Calculated properties

HSE03 run on Al₄InBN₆ (space group P3m1, no. 156) finished: theoretical direct band gap = 2.166 eV
DFT (PBE) run on Al₆GaPAs₆ (space group Imm2, no. 44) finished: theoretical direct band gap = 1.431 eV
DFT (PBE) run on HfO2 (space group P42/nmc), +4.5% biaxial strain in the (001) plane finished: theoretical direct band gap = 3.770 eV [observed: unstrained HfO2 (monoclinic, P21/c): smallest direct gap 5.61 eV (powder, 300 K, diffuse reflectance)]
GW (G0W0 from PBE) run on SnGe₂SiO₈ (space group C2, no. 5), +3% biaxial strain in the (100) plane finished: theoretical direct band gap = 5.507 eV
DFT (PBE) run on AlGaAu₆F₁₂ (space group R-3m, no. 166) (remark: doubtful: the gap is so narrow that the bands may be crossed or inverted) finished: theoretical direct band gap = 0.091 eV
GW (G0W0 from PBE) run on ordered Hf₀.₅Ti₀.₅O₂ (space group I-4m2, no. 119), +2% uniaxial strain along [001] finished: theoretical direct band gap = 4.320 eV
TASK run on GeSc₂SeTe₃ (space group Imm2, no. 44), +3% uniaxial strain along [010] finished: theoretical direct band gap = 0.957 eV
mBJ run on AlIn₂As₂Sb (space group Imm2, no. 44), +2.4% biaxial strain in the (010) plane, other dimensions held finished: theoretical direct band gap = 0.587 eV
GW (G0W0 from PBE) run on ordered Ti₀.₅Zr₀.₅O₂ (space group Cmmm, no. 65), at 5 GPa finished: theoretical direct band gap = 3.838 eV [observed: Ti0.5Zr0.5O2 (alloy, Pbcn) at ambient pressure: band gap 3.65 eV (diffuse reflectance at room temperature)]
DFT (PBE) run on c-elemental silicon finished: theoretical direct band gap = 2.547 eV [observed: smallest direct gap 3.4 eV (300 K)]
HSE06 hybrid DFT run on lead(II) selenide, two-dimensional (2D) nanosheet, +0.5% uniaxial strain in its plane, at right angles to a shortest lattice vector finished: theoretical direct band gap = 1.693 eV
GFN1-xTB (tight binding) run on ZrPtS2Se2, sheet, +3.2% biaxial strain in its plane finished: theoretical direct band gap = 0.716 eV